{"compound": "B33 ZrAl", "method": "r2SCAN+rVV10, for the best-conducting or the mean polarisation", "remark": "above a zero of ε1 at 2.81 eV that is too damped to count", "energy of the lowest-lying plasmon mode for the most conducting or the mean polarization [eV]": 16.29}
{"compound": "SrLaMnNbO6", "space_group": "P21", "method": "r2SCAN", "maximum on-site magnetic moment [μ_B]": 4.12, "μ0M [T]": 0.00, "energy change from FM to the most stable non-FM ordering [meV per magnetic atom]": -11}
{"compound": "NbFeSb", "space_group": "F-43m", "method": "DD-r2SCANH with spin-orbit coupling", "theoretical bandgap energy [eV]": 0.97, "measured": "band gap 0.41 eV (room-temperature FTIR reflectance)"}
{"compound": "Cd3Te2S", "space_group": "P3m1", "method": "AMSET without the carriers' screening of phonons (r2SCAN's bands fitted to HSE06's, with spin-orbit coupling)", "fraction of electron scattering due to polar phonons in the pure crystal at 900 K [%]": 96, "AMSET n-type PF_best/PF_worst at 900 K and the optimal doping for the best axis": 1.0, "peak n-type thermoelectric power factor S²σ at 900 K along the most favorable axis, from AMSET [μW/(cm K²)]": 4.5, "σ (AMSET, ne = 10¹⁹ cm⁻³, T = 900 K) [S/cm]": 103, "electron mobility at n = 10¹⁹ cm⁻³ and 900 K (AMSET) [cm²/Vs]": 65}
{"compound": "perovskite Mn2CrSbO6", "method": "PBEsol+DMFT at 600 K with no U on the anions, paramagnetic, at long wavelengths", "n(ω→0) from DMFT": 2.205}
{"compound": "Nb1 P1 S1", "space_group": "Immm, no. 71", "method": "r2SCAN", "Drude plasma frequency calculated with r2SCAN [eV]": 2.75, "300 K resistivity of 8-nm-wide square nanowires calculated with the r²SCAN functional [μΩ cm]": 89.1, "phonon contribution to the resistivity at 77 K (Ziman formula, r2SCAN meta-GGA) [μΩ cm]": 12.74, "electron transport lifetime τtr at 300 K (Drude model, r2SCAN) [fs]": 6.9, "temperature coefficient of the phonon-limited resistivity at 300 K [% per K]": 0.381, "resistivity anisotropy ρ_max/ρ_min (r2SCAN)": 2.15}
{"compound": "Hf5ZnSnSb2", "space_group": "Cmcm", "method": "r2SCAN", "theoretical bandgap energy [eV]": 0.00}
{"compound": "B1 K1 Mg1 O3", "space_group": "P213, no. 198", "method": "G₀W₀@r2SCAN, with spin-orbit coupling where it matters, averaged at 300 K, over all directions", "direction-averaged hole mass from G0W0 [m0]": 5.83}